Computed values

TaVC2 [P4/mmm, tetragonal] was studied in DFT-PBE, where its elastic constant C13 equals 118.0 GPa, its elastic constant C33 equals 685.8 GPa, its elastic constant C44 equals 179.8 GPa, its Poisson's ratio νH in the Hill approximation equals 0.218, its longitudinal acoustic velocity (polycrystalline average) equals 7.580 km s⁻¹ and its S-wave velocity of the polycrystalline material equals 4.552 km s⁻¹.
CsBiF4 [R-3m] was studied in DFT (LDA), where its elastic constant C13 equals 41.09 GPa, its elastic constant C33 equals 91.67 GPa, its elastic constant C44 equals 21.15 GPa, its Poisson's ratio νH in the Hill approximation equals 0.338, its longitudinal acoustic velocity (polycrystalline average) equals 3.844 km s⁻¹ and its S-wave velocity of the polycrystalline material equals 1.902 km s⁻¹.
CdHgCa2S4 [P3m1, trigonal] was studied in DFT (r2SCAN), where its elastic constant C13 equals 37.22 GPa, its elastic constant C33 equals 69.93 GPa, its elastic constant C44 equals 4.89 GPa, its Poisson's ratio νH in the Hill approximation equals 0.417, its longitudinal acoustic velocity (polycrystalline average) equals 3.936 km s⁻¹ and its S-wave velocity of the polycrystalline material equals 1.483 km s⁻¹.
CsPbCl2Br perovskite [P4/mmm, tetragonal] was studied in DFT-PBE, where its elastic constant C13 equals 6.65 GPa, its elastic constant C33 equals 44.76 GPa, its elastic constant C44 equals 4.64 GPa, its Poisson's ratio νH in the Hill approximation equals 0.306, its longitudinal acoustic velocity (polycrystalline average) equals 2.842 km s⁻¹ and its S-wave velocity of the polycrystalline material equals 1.504 km s⁻¹.
Within PBE+D3(BJ), B4N3P [P-6m2] is found to have an elastic constant C13 of -0.82 GPa, an elastic constant C33 of 27.32 GPa and an elastic constant C44 of 6.88 GPa.
SrAl2ZrO6 [P4/mmm] was studied in SCAN, where its elastic constant C13 equals 120.1 GPa, its elastic constant C33 equals 403.5 GPa, its elastic constant C44 equals 163.1 GPa, its Poisson's ratio νH in the Hill approximation equals 0.218, its longitudinal acoustic velocity (polycrystalline average) equals 8.791 km s⁻¹ and its S-wave velocity of the polycrystalline material equals 5.280 km s⁻¹.
Within DFT-PBEsol, HfTiN2 [P4/mmm, tetragonal] is found to have an elastic constant C13 of 120.7 GPa, an elastic constant C33 of 630.0 GPa, an elastic constant C44 of 141.6 GPa, a Poisson's ratio νH in the Hill approximation of 0.239, a longitudinal acoustic velocity (polycrystalline average) of 7.223 km s⁻¹ and a S-wave velocity of the polycrystalline material of 4.228 km s⁻¹.
InAl2As3 [P3m1, trigonal] was studied in DFT-PBEsol, where its elastic constant C13 equals 35.97 GPa, its elastic constant C33 equals 128.1 GPa, its elastic constant C44 equals 29.99 GPa, its Poisson's ratio νH in the Hill approximation equals 0.278, its theoretical Vickers hardness (Hv, empirical model) equals 5.185 GPa and its longitudinal acoustic velocity (polycrystalline average) equals 5.024 km s⁻¹.
Within WC, YIn2N3 [P-3m1, trigonal] is found to have an elastic constant C13 of 94.86 GPa, an elastic constant C33 of 313.6 GPa, an elastic constant C44 of 85.08 GPa, a Poisson's ratio νH in the Hill approximation of 0.262, a longitudinal acoustic velocity (polycrystalline average) of 6.359 km s⁻¹ and a S-wave velocity of the polycrystalline material of 3.610 km s⁻¹.
Within DFT-PBEsol, 4H-Ag [P63/mmc] is found to have an elastic constant C13 of 81.94 GPa, an elastic constant C33 of 193.5 GPa and an elastic constant C44 of 30.06 GPa.
ScGa2AlN4 [P-42m, tetragonal] was studied in DFT-PBEsol, where its elastic constant C13 equals 143.7 GPa, its elastic constant C33 equals 225.1 GPa and its elastic constant C44 equals 105.2 GPa.
Within DFT-PBE, HfMoN2 [P-6m2] is found to have an elastic constant C13 of 206.9 GPa, an elastic constant C33 of 446.5 GPa, an elastic constant C44 of 105.5 GPa, a Poisson's ratio νH in the Hill approximation of 0.314, a longitudinal acoustic velocity (polycrystalline average) of 6.233 km s⁻¹ and a S-wave velocity of the polycrystalline material of 3.245 km s⁻¹.
RhCoAl2 [P4/mmm, tetragonal] was studied in DFT-PBE, where its elastic constant C13 equals 143.5 GPa, its elastic constant C33 equals 277.4 GPa, its elastic constant C44 equals 124.2 GPa, its Poisson's ratio νH in the Hill approximation equals 0.279, its longitudinal acoustic velocity (polycrystalline average) equals 6.670 km s⁻¹ and its S-wave velocity of the polycrystalline material equals 3.694 km s⁻¹.
Within DFT (LDA), In2PAs [P-4m2, tetragonal] (remark: doubtful) is found to have an elastic constant C13 of 46.19 GPa, an elastic constant C33 of 83.05 GPa and an elastic constant C44 of 35.37 GPa.
Al2PAs [P-4m2] was studied in DFT-PBEsol, where its elastic constant C13 equals 60.23 GPa, its elastic constant C33 equals 116.8 GPa, its elastic constant C44 equals 55.03 GPa, its Poisson's ratio νH in the Hill approximation equals 0.273, its theoretical Vickers hardness (Hv, empirical model) equals 6.411 GPa and its longitudinal acoustic velocity (polycrystalline average) equals 6.662 km s⁻¹.
Within DFT-PBEsol, Ga3SbAs2 [P3m1, trigonal] (remark: doubtful) is found to have an elastic constant C13 of 30.27 GPa, an elastic constant C33 of 127.9 GPa and an elastic constant C44 of 33.49 GPa.
Within rev-vdW-DF2, TiZrC2 [P4/mmm, tetragonal] is found to have an elastic constant C13 of 106.4 GPa, an elastic constant C33 of 498.9 GPa, an elastic constant C44 of 157.3 GPa, a Poisson's ratio νH in the Hill approximation of 0.210, a longitudinal acoustic velocity (polycrystalline average) of 8.925 km s⁻¹ and a S-wave velocity of the polycrystalline material of 5.407 km s⁻¹.
Within DFT-PBE, PtAl2 [I4/mmm] is found to have an elastic constant C13 of 85.51 GPa, an elastic constant C33 of 342.4 GPa, an elastic constant C44 of 92.12 GPa and a Poisson's ratio νH in the Hill approximation of 0.359.
Within RPBE+D3, Al2AsSb [P-4m2] is found to have an elastic constant C13 of 45.12 GPa, an elastic constant C33 of 91.03 GPa, an elastic constant C44 of 44.11 GPa, a Poisson's ratio νH in the Hill approximation of 0.262, a theoretical Vickers hardness (Hv, empirical model) of 5.158 GPa and a longitudinal acoustic velocity (polycrystalline average) of 5.181 km s⁻¹.
Within DFT-PBEsol, wurtzite AlSb [P63mc] is found to have an elastic constant C13 of 27.32 GPa, an elastic constant C33 of 110.1 GPa, an elastic constant C44 of 22.44 GPa, a Poisson's ratio νH in the Hill approximation of 0.279, a theoretical Vickers hardness (Hv, empirical model) of 4.227 GPa and a longitudinal acoustic velocity (polycrystalline average) of 4.654 km s⁻¹. Experiment gives AlSb (F-43m) a Poisson's ratio of 0.268 (isotropic average of measured elastic constants), a Knoop hardness of 4 GPa and a longitudinal speed of sound of 4.85 km/s (298 K).
LiBi [P4/mmm, tetragonal] was studied in DFT (r2SCAN), where its elastic constant C13 equals 19.13 GPa, its elastic constant C33 equals 50.91 GPa, its elastic constant C44 equals 6.03 GPa, its Poisson's ratio νH in the Hill approximation equals 0.334, its longitudinal acoustic velocity (polycrystalline average) equals 2.761 km s⁻¹ and its S-wave velocity of the polycrystalline material equals 1.378 km s⁻¹.
δ′-NbN [P63/mmc, hexagonal] was studied in DFT-PBEsol, where its elastic constant C13 equals 168.7 GPa, its elastic constant C33 equals 805.3 GPa, its elastic constant C44 equals 276.4 GPa, its Poisson's ratio νH in the Hill approximation equals 0.259, its longitudinal acoustic velocity (polycrystalline average) equals 8.371 km s⁻¹ and its S-wave velocity of the polycrystalline material equals 4.775 km s⁻¹. In the lab, NbN (hexagonal epsilon-NbN, P63/mmc) shows a Poisson's ratio of 0.272 (ceramic, 300 K, ultrasonic interferometry), a longitudinal speed of sound of 8.77 km/s (ceramic, 300 K, ultrasonic interferometry) and a transverse speed of sound of 4.91 km/s (ceramic, 300 K, ultrasonic interferometry).
InGaS2 [R3m, rhombohedral] was studied in PBE+D3(BJ), where its elastic constant C13 equals 12.47 GPa, its elastic constant C33 equals 38.18 GPa and its elastic constant C44 equals 12.06 GPa.
CoAl2 [I4/mmm, tetragonal] was studied in DFT-PBE, where its elastic constant C13 equals 110.4 GPa, its elastic constant C33 equals 202.0 GPa, its elastic constant C44 equals 138.5 GPa and its Poisson's ratio νH in the Hill approximation equals 0.302.
Within DFT (LDA), B2CTe [P3m1, trigonal] is found to have an elastic constant C13 of 57.88 GPa, an elastic constant C33 of 54.79 GPa, an elastic constant C44 of 15.10 GPa and a Poisson's ratio νH in the Hill approximation of 0.259.
Within DFT (LDA), La2ScAlO6 [P4/mmm, tetragonal] is found to have an elastic constant C13 of 106.7 GPa, an elastic constant C33 of 397.7 GPa and an elastic constant C44 of 88.75 GPa.
Within PBE+D3(BJ), LiSbO2 [R-3m, rhombohedral] is found to have an elastic constant C13 of 43.45 GPa, an elastic constant C33 of 109.2 GPa and an elastic constant C44 of 30.55 GPa.
InAlO3 [R-3c, rhombohedral] was studied in DFT-PBEsol, where its elastic constant C13 equals 95.46 GPa, its elastic constant C33 equals 304.4 GPa, its elastic constant C44 equals 93.04 GPa, its Poisson's ratio νH in the Hill approximation equals 0.328, its longitudinal acoustic velocity (polycrystalline average) equals 6.867 km s⁻¹ and its S-wave velocity of the polycrystalline material equals 3.474 km s⁻¹.
InGa2YN4 [P-42m, tetragonal] was studied in DFT-PBE, where its elastic constant C13 equals 111.7 GPa, its elastic constant C33 equals 192.4 GPa and its elastic constant C44 equals 60.15 GPa.
Cu2InAlSe4 [P-3m1, trigonal] was studied in DFT-PBE, where its elastic constant C13 equals 36.00 GPa, its elastic constant C33 equals 191.1 GPa, its elastic constant C44 equals 3.11 GPa and its Poisson's ratio νH in the Hill approximation equals 0.384.
IrCu [P-6m2, hexagonal] was studied in DFT-PBE, where its elastic constant C13 equals 135.2 GPa, its elastic constant C33 equals 348.9 GPa, its elastic constant C44 equals 54.53 GPa, its Poisson's ratio νH in the Hill approximation equals 0.333, its longitudinal acoustic velocity (polycrystalline average) equals 4.731 km s⁻¹ and its S-wave velocity of the polycrystalline material equals 2.366 km s⁻¹.
NbAl2 [P6/mmm, hexagonal] was studied in DFT-PBEsol, where its elastic constant C13 equals 81.50 GPa, its elastic constant C33 equals 290.4 GPa, its elastic constant C44 equals 90.36 GPa, its intraband plasma frequency ωp (isotropic average) equals 4.753 eV, its in-plane Drude plasma frequency equals 4.628 eV and its intraband plasma energy for polarisation parallel to the c axis equals 4.996 eV.